Simulation summary

triclinic W<sub>4</sub>Si<sub>8</sub>N<sub>16</sub>Se<sub>3</sub> (P1) by r2SCAN+rVV10 => incompressibility 77 GPa
orthorhombic Sc<sub>2</sub>InCl<sub>3</sub>F<sub>4</sub> (Immm) by r2SCAN+rVV10 => formation enthalpy -3.13 eV atom⁻¹
orthorhombic BaPtTe<sub>2</sub> (Cmcm) by r2SCAN+rVV10 => net magnetic moment μ 0.00 μB/atom
tetragonal CoI<sub>6</sub> (P4<sub>2</sub>/n) by r2SCAN+U => volume 58.7 Å³/atom
triclinic SbBrCl<sub>2</sub>F<sub>6</sub> (P-1) by r2SCAN+D4 => net magnetic moment μ 0.00 μB/atom
orthorhombic Rb<sub>2</sub>TeS<sub>2</sub> (Imm2) by r2SCAN+rVV10 => formation enthalpy -0.96 eV atom⁻¹
hexagonal MgRh<sub>6</sub>P<sub>4</sub> (P-6m2) by GGA-PBE => formation enthalpy -0.75 eV atom⁻¹
Ca4Fe3TaO12 (P-1) by r2SCAN+U => volume 11.2 Å³/atom
tetragonal KMoF<sub>4</sub> (P4/mbm) by HSE => theoretical electronic band gap 3.65 eV
triclinic Cu<sub>8</sub>B<sub>24</sub>S<sub>13</sub> (P1) by r2SCANh => formation enthalpy -0.36 eV atom⁻¹
rhombohedral Ba<sub>3</sub>Mg<sub>2</sub>Sb<sub>2</sub>Te<sub>2</sub> (R-3m) by r2SCAN+rVV10 => D<sub>calc</sub> 4.79 g/cc, cohesive energy E<sub>c</sub> 3.79 eV atom⁻¹
Ba2Fe2Al2H13 (P1), element: Fe by r2SCAN, contact part => Fermi contact field at the iron nucleus 0.60 T
Th3Ni2RuAl3 (P-62m) by r²SCAN => formation enthalpy -0.61 eV atom⁻¹
orthorhombic Lu<sub>3</sub>TaO<sub>7</sub> (C222<sub>1</sub>) by DD-r2SCANH with spin-orbit coupling => difference between the lowest direct and fundamental band gaps (E<sub>dir</sub> − E<sub>g</sub>) in DD-r2SCANH 0.13 eV
tetragonal LuMo<sub>2</sub>Al<sub>4</sub> (I4/mmm) by r²SCAN => volume 16.9 Å³/atom
L21 MgNi<sub>2</sub>Sb, compare: mixture by LDA => DFT-LDA atomic volume 13.67 Å³/atom, E<sub>form</sub> calculated within the LDA -0.273 eV atom⁻¹; vs measured: volume 13.84 Å³/atom (diffraction)
rhombohedral Mn<sub>2</sub>O<sub>3</sub> (R-3) by GGA-PBE => volume 10.1 Å³/atom; vs measured: Mn2O3 (Ia-3): volume 10.45 Å³/atom (diffraction)
orthorhombic CoFe<sub>2</sub>O<sub>4</sub> (Imma), transition: Curie by r2SCAN+U linear response, Monte Carlo => linear-response Curie temperature T<sub>C</sub> 687 K; vs measured: CoFe2O4 (Fd-3m): Curie temperature 793 K
monoclinic Rb<sub>5</sub>Co<sub>2</sub>S<sub>6</sub> (C2/m) by r²SCAN => D<sub>calc</sub> 2.92 g/cc, E<sub>compound</sub> − E<sub>competing</sub> phases 38 meV atom⁻¹, cohesive energy E<sub>c</sub> 3.34 eV atom⁻¹
trigonal CdCl<sub>2</sub> (P-3m1) by HSEsol => volume 26.5 Å³/atom; vs measured: CdCl2 (R-3m): volume 24.94 Å³/atom (diffraction)
L21 Ni<sub>2</sub>TiGa by r²SCAN => formation enthalpy -0.56 eV atom⁻¹; vs measured: formation enthalpy -170 kJ/mol (298 K, direct reaction calorimetry)
SrGeO3 (Pm-3m) by HSE => theoretical electronic band gap 2.01 eV; vs measured: band gap 2.8 eV (cubic perovskite)
hexagonal NiSn (P6<sub>3</sub>/mmc) by GGA-PBE => formation enthalpy -0.24 eV atom⁻¹; vs measured: NiSn (phase not stated): formation enthalpy -62.7 kJ/mol (298 K)
KRe3O2N4 (Amm2) by HSE => theoretical smallest direct band-gap energy E<sub>g</sub>,dir 1.14 eV
cubic Li<sub>2</sub>WO<sub>4</sub> (Fd-3m) by G0W0 from r2SCAN => theoretical E<sub>g</sub>,dir − E<sub>g</sub> (G0W0, no excitonic effects) 0.00 eV
GdZn3 (Pm-3m) by r²SCAN => volume 19.4 Å³/atom
triclinic NiFeF<sub>6</sub> (P-1) by r2SCAN+U => largest atomic magnetic moment 3.98 Bohr magnetons, spontaneous magnetization 0.00 T, min(E<sub>non</sub>-FM) − E<sub>FM</sub> -33.6 meV per magnetic atom
tetragonal Li<sub>4</sub>Br<sub>3</sub>Cl (I-42m) by an optimally tuned hybrid (PBE-based, with a spin-orbit correction) => theoretical energy difference ΔE<sub>g</sub> between the smallest direct and fundamental band gaps using the optimally tuned (OT) hybrid 0.00 eV
monoclinic Li<sub>5</sub>MnO<sub>3</sub> (P2<sub>1</sub>/m) by GGA-PBE => largest atomic magnetic moment 3.33 Bohr magnetons, spontaneous magnetization 0.00 T
Cs2AgCrCl6 (R-3m) by r2SCAN+U => volume 28.1 Å³/atom
triclinic TlMoCl<sub>4</sub> (P-1) by r2SCAN+rVV10 => net magnetic moment μ 0.00 μB/atom
monoclinic LiAgIn<sub>2</sub>Te<sub>4</sub> (Pc) by r²SCAN => D<sub>calc</sub> 5.25 g/cc, E<sub>compound</sub> − E<sub>competing</sub> phases 4 meV atom⁻¹, cohesive energy E<sub>c</sub> 2.87 eV atom⁻¹